Task: estimate the DFT (r2SCAN) result for TaVSe4 (space group #187) (-2% equibiaxial strain in (0001)).
Answer: net magnetic moment 0.2 μB per atom

Task: estimate the vdW-DF-cx result for CdAu4K2S4 (space group #72).
Answer: formation energy -0.6 eV per atom

Q: What does DFT (PBEsol) give for galena (PbS) (space group Fm-3m) (remark: without LO-TO splitting)?
A: The highest zone-center phonon frequency is 93 cm⁻¹.
In experiments on it, the highest zone-centre phonon is 65 cm⁻¹ (at 300 K).

Task: estimate the DFT (r2SCAN) result for Fe2Ta2O6F (space group #74).
Answer: net magnetic moment 0.0 μB per atom

Task: estimate the DFT (PBEsol) result for AlGaInP3 (space group #44) (+1% equibiaxial strain in (001)) (remark: doubtful).
Answer: mean electron effective mass 0.16 electron masses

Task: estimate the DFT (PBEsol) result for collapsed tetragonal Fe2CaAs2.
Answer: lowest optical phonon at the zone centre (negative if imaginary) 157.8 cm⁻¹

Task: estimate the MACE-MPA-0 (machine-learned potential) result for TlCsGe2Cl6 (space group #123) (remark: without LO-TO splitting).
Answer: highest zone-center phonon frequency 264 cm⁻¹

Q: What does DFT (PBEsol) give for AuYO3 (space group #155)?
A: The density of states within about 0.2 eV of the Fermi level is 0.837 states/eV per atom.

Task: estimate the SCAN result for PO2 (space group Fm-3m).
Answer: calculated band gap 0.0 eV

Task: estimate the DFT (r2SCAN) result for SnGe2SiO8 (space group #5) (+3% biaxial (100) strain at constant perpendicular cell length).
Answer: calculated band gap 3.6 eV

Q: What does DFT (r2SCAN) give for Ti8C5 (space group #166) (-1.5% equibiaxial strain in (0001))?
A: The calculated band gap is 0.0 eV.

Q: What does DFT (LDA) give for PbSnCs2Cl3Br3 (space group #6) (at p = 1.5 GPa)?
A: The mean electron effective mass is 0.18 electron masses.